Calculated properties

Ti₃NbSi₂Ge₂ (Pmmm, #47), at 8 GPa
functional: r²SCAN
lattice constant a: 3.586 Å
lattice constant b: 4.412 Å
lattice constant c: 7.456 Å
density: 6.166 g/cm³
mean distance to the nearest neighbour: 2.577 Å
shortest distance from Ti to its first shell of neighbours: 2.553 Å

SnMoS4 (P-6m2), +2% biaxial strain in the (0001) plane, other dimensions held
functional: PBE+D3(BJ)
remark: without LO-TO splitting
highest zone-center phonon: 411 cm-1

CsLiH₄SO₅ (Cm, #8)
functional: MACE-MPA-0 (machine-learned potential)
formation energy: -1.56 eV/atom

LiPSe₂ (C2/m, #12)
functional: r²SCAN+D3(BJ)
elastic Debye temperature: 247.6 K

tungsten mononitride (WN) (P6₃mc, #186)
functional: MACE-MPA-0 (machine-learned potential)
shear modulus (Hill average): 81.98 GPa
Young's modulus (Hill average): 219.1 GPa
energy relative to the WC type structure: 94.67 meV/atom
experiment: WN (phase not stated): Young's modulus = 390 GPa (single crystal)

Hg3S2Se (Imm2), on the lattice of Cd3S2Se
functional: PET-OMat-S (machine-learned potential)
shear modulus (Hill average): 15.83 GPa
Young's modulus (Hill average): 43.23 GPa
Poisson's ratio (Hill average): 0.365
longitudinal speed of sound in a polycrystal: 3.147 km/s
transverse speed of sound in a polycrystal: 1.449 km/s
elastic Debye temperature: 161.3 K

ZrTi₇Si₈ (Pmmm, #47)
functional: DFT-LDA
formation energy: -0.62 eV/atom

tantalum pentoxide (Ta₂O₅) (Pbam, #55)
functional: PET-OMat-S (machine-learned potential)
energy relative to the I4/mmm structure: -56.03 meV/atom

HfCo₂Si₂ (I4/mmm, #139)
functional: GGA-PBE
volume: 13.3 Å³/atom

ScBAl₂N₄ (Pm, #6)
functional: GGA-PBE
density: 3.303 g/cm³
mean distance to the nearest neighbour: 1.763 Å
lattice constant a: 4.909 Å
lattice constant b: 3.140 Å
lattice constant c: 5.407 Å
β of the conventional cell: 90.19 °

SiSn (Cm, #8), +3% biaxial strain in the (001) plane
functional: revTPSS
remark: doubtful
energy relative to the unstrained cell: 6.610 meV/atom

ScYAl₂N₄ (Pm, #6)
functional: GGA-PBE
volume: 13.5 Å³/atom

copper gallium oxide (CuGaO₂) (P6₃/mmc, #194), on the lattice of CuAlO2
functional: GGA-PBEsol
lowest optical phonon at the zone centre (negative if imaginary): 37.55 cm⁻¹
mean electronic relative permittivity: 6.141
long-wavelength refractive index (mean over directions): 2.478
birefringence (extraordinary less ordinary index): -0.365

ZrO2 (P42/nmc), +3% shear strain between [001] and [100]
functional: r²SCAN
remark: doubtful
hole mass (harmonic mean over directions): 1.540 m_e

AgCuAl4 (P4/mmm)
functional: SevenNet-l3i5 (machine-learned potential)
remark: without LO-TO splitting
highest zone-center phonon: 308 cm-1

BaMgC₂O₆ (R3̄c, #167), at 16 GPa
functional: GGA-PBE
volume: 10.7 Å³/atom
experiment: BaMgC2O6 (R32) at ambient pressure: volume = 12.21 Å³/atom (diffraction)

wurtzite beryllium sulfide (P6₃mc, #186)
functional: WC
calculated band gap: 3.46 eV
experiment: BeS (F-43m): band gap = 5.5 eV

PbCdS₂ (P3m1, #156)
functional: GGA-PBEsol
volume: 22.5 Å³/atom

SnCdSeTe (R3m, #160)
functional: rVV10
remark: without LO-TO splitting
highest zone-center phonon: 125 cm-1

GeSi₅C₆ (P3m1, #156), at 6 GPa
functional: GGA-PBE
change in volume: -2.723 %

isoferroplatinum (Pt₃Fe)
functional: GGA-PBE
remark: not the ground state; doubtful
bulk modulus: 225 GPa

Lu₄AlNbO₁₀ (Cc, #9)
functional: GGA-PBE
shortest distance from Nb to its first shell of neighbours: 1.837 Å
longest distance from Nb to its first shell of neighbours: 1.866 Å

hexagonal boron nitride, +3% uniaxial strain along [1-100]
functional: r²SCAN+rVV10
energy relative to the unstrained cell: 20.56 meV/atom
uniaxial stress, positive in tension: 25.00 GPa

TiMoSe₄ (P6̄m2, #187), +2.25% shear strain between [0001] and [11-20]
functional: rev-vdW-DF2
remark: doubtful
density of states within about 0.2 eV of the Fermi level: 0.223 states/eV per atom

Na₄AsBr (I4/mmm, #139), -2% biaxial strain in the (001) plane
functional: PET-OMAD-S (machine-learned potential)
energy relative to the unstrained cell: 3.178 meV/atom
mean in-plane stress, positive in tension: -0.930 GPa

RuPtS₄ (Cmmm, #65), at 6 GPa
functional: GGA-PBE
volume: 17.5 Å³/atom

MgCdBr₄, two-dimensional (2D) nanosheet
functional: DFT-LDA
calculated band gap: 3.40 eV

Mo₃CrN₄ (P6̄m2, #187), +1.6% biaxial strain in the (0001) plane
functional: SevenNet-0 (machine-learned potential)
volume: 10.2 Å³/atom

WSnTe4 (Pmn21)
functional: r²SCAN+rVV10
remark: doubtful: it includes the strain energy of another functional's geometry
formation energy: 0.00 eV/atom

Zr₉Co₂As₄ (P4/mbm, #127)
functional: GGA-PBE
formation energy: -0.82 eV/atom

NbSSe, two-dimensional (2D) nanosheet, +3% biaxial strain in its plane
functional: PW91
remark: doubtful
work function: 5.97 eV

Mg₂ZnO₃ (P3̄m1, #164), +1.6% uniaxial strain along [1-100]
functional: DFT-LDA
volume: 9.4 Å³/atom